First-principles data

LDA+SOC gives a sheet of InGaSe2 (P63mc) (3 layers) (remark: doubtful) an ionization energy of 5.85 eV. PET-OMat-S (machine-learned potential) gives the (11-20) surface of TiS (P-6m2) (4.9 Å film) a surface energy of 1.36 J/m². r2SCAN meta-GGA predicts that the (110) surface of CsCl-type LaZn (Pm-3m) (10.6 Å film) has a density of states within about 0.2 eV of the Fermi level of 0.969 states/eV per atom. GGA-PBEsol predicts that the (11-20) surface of TaP (P-6m2) (6.6 Å film) has a surface energy of 2.92 J/m². GGA-PBEsol predicts that Al2 Co1 Ni4 Si3 (Amm2) has a density of 6.489 g/cm³, a mean distance to the nearest neighbour of 2.394 Å, a lattice constant a of 2.811 Å, a lattice constant b of 3.973 Å, a lattice constant c of 19.79 Å and a mean distance from Al to its 8 nearest neighbours of 2.459 Å. MACE-MPA-0 (machine-learned potential) predicts that chalcopyrite LiInTe₂ (I4̄2d) has a formation energy of -0.65 eV per atom. Stillinger-Weber (force field) gives Hg2 Te3 Zn1 (Imm2) a bulk modulus of 45 GPa. GGA-PBE predicts that the (110) surface of Ni2AuSn (Fm-3m) (4.3 Å film) (remark: doubtful: it includes the strain energy of another functional's geometry) has a surface energy of 0.86 J/m². HSE06 hybrid DFT gives F substituting for H (next to 1 Si) in ZnSiH6 (Imma) (1 in 24) a calculated widest gap near the Fermi level of 2.599 eV and a calculated gap between filled and empty levels of 2.599 eV. Tersoff (force field) predicts that zincblende GaN(1 1 0) (F4̄3m) (7.9 Å film) has a surface energy of 2.06 J/m². PBE0@PBE predicts that skippenite (Bi₂Se₂Te) has a calculated band gap of 1.48 eV. In experiments on Bi2Se2Te (alloy, R-3m), the band gap is 0.25 eV (ARPES at 10-80 K). r2SCAN meta-GGA gives La substituting for Sr in cubic SrTiO3 (Pm-3m) (25% La) (remark: doubtful: the moment doesn't fit the electron count, so bands are partly filled on this k-mesh) a net spin moment of the cell of 0.604 μB and a largest spin moment on one atom of 0.141 μB.